Computed values

* Rb3CeP2Se8 (P21/c, monoclinic): r²SCAN+rVV10 volume 30.8 Å³/atom
* Mg2HfTa3N6 (C2/m): r2SCAN volume 10.6 Å³/atom
* Cs3NdPm2S6 (C2/m): r²SCAN+rVV10 volume 30.5 Å³/atom
* Sc2CoNi (Fm-3m, cubic): r2SCAN volume 15.7 Å³/atom
* YRu2RhGa4 (R-3m): r2SCAN volume 16.2 Å³/atom
* LaIrPF (P4/nmm, tetragonal): r2SCAN volume 17.0 Å³/atom
* Ba6Te3SeBr2 (C2/m, monoclinic): r²SCAN+rVV10 volume 39.1 Å³/atom
* NaLiNi(PO4)F (P21/c): r²SCAN+U volume 10.6 Å³/atom [lab value: volume 10.54 Å³/atom (293 K, diffraction)]
* Cs3P2Cl9 (P-3m1, trigonal): r²SCAN+rVV10 volume 28.7 Å³/atom
* Rb4PaO5 (I4, tetragonal): r2SCAN volume 21.3 Å³/atom
* TiNi2Au (Pmmn, orthorhombic): r2SCAN volume 13.2 Å³/atom
* Li4Ba2InBi3 (P-4m2, tetragonal): r²SCAN+rVV10 volume 27.7 Å³/atom